DFT results

Crystal & Symmetry & System & expt. & Method & Remark & Result \\
\hline
Sr$_7$Al$_{12}$ReO$_{24}$Se$_2$ & Cm, #8 & - & - & r²SCAN & - & D$_{calc}$ 3.46 g cm⁻³; E$_{coh}$ 6.01 eV/atom \\
NbSeS & P-3m1, #164 & - & - & r2SCAN+rVV10 & - & compression modulus 48 GPa \\
nickel tin germanide (Ni$_4$SnGe$_3$) & P2$_1$/m, #11 & (102)-oriented surface, non-spin-polarized & - & r²SCAN & - & electron work function 4.8 eV \\
uranium cobalt boride (UCo$_4$B) & P6/mmm, #191 & - & - & r²SCAN & - & shear modulus μ 82 GPa; tensile modulus 213 GPa \\
CsCl-type ScRh & - & (110)-oriented surface, slab: large & - & the study of adsorption in HSE06+D4 (starting from r2SCAN's structures) & - & energy of adsorption of CO from the D4-corrected HSE06 hybrid functional -2.29 eV \\
1T-vanadium disulfide & - & - & - & r2SCAN+rVV10 & the magnetic order is undecided & magnetization M 0.3 μB/atom \\
strontium bismuth arsenide (Sr$_8$Bi$_5$As) & I-4, #82 & - & - & r2SCAN+rVV10 & with most of the surface rearranged & elongation of the Wulff polyhedron 1.03; equilibrium morphology flatness 1; fraction of the Wulff shape covered by the predominant {hkl} family 23 %; mean specific surface energy of the Wulff polyhedron 0.63 J m-2; E$_f$ of a 5 nm nanoparticle -0.953 eV/atom; sphericity of the Wulff shape 0.96 \\
CsVOF$_4$ (cesium oxotetrafluorovanadate(V)) & Pnma, #62 & (112)-oriented surface & - & r²SCAN & - & surface energy per unit area 0.1 J m-2 \\
vanadium iron boride (VFeB) & Pnma, #62 & - & - & r²SCAN & - & compression modulus 256 GPa \\
intermetallic Er$_3$Mn$_2$Co$_7$ & R-3m, #166 & (10-14)-oriented surface & - & r²SCAN & - & surface energy per unit area 1.9 J m-2 \\
SrBe2P2 & I4/mmm & - & - & HSE & - & E$_{form}$ -0.8 eV/atom \\
Tl2Ba3O6 & I4/mmm & - & - & r2SCAN+rVV10 & - & shear modulus μ 30 GPa; tensile modulus 81 GPa \\
phenakite-type Be$_2$GeO$_4$ & - & - & - & r²SCAN & - & E$_{form}$ -2.5 eV/atom \\
MgZnS2 & P-4m2 & - & - & the study of doping limits (r2SCAN, against HSE06's band edges) & - & E$_{CBM}$ − E$_{pin}$ for n-type doping 0.02 eV; p-type doping limit relative to the valence band maximum 0.19 eV \\
Mg$_3$Si$_4$O$_{10}$(O$_2$) & Cc, #9 & - & - & r2SCAN+rVV10 & - & D$_{calc}$ 2.74 g cm⁻³; energy relative to the most stable decomposition products 118 meV atom⁻¹; E$_{coh}$ 5.93 eV/atom \\
barium yttrium iron oxide (BaYFe$_2$O$_5$) & Pmma, #51 & - & volume = 12.97 Å³/atom (diffraction) & HSE & - & V/N 13 A^3/atom \\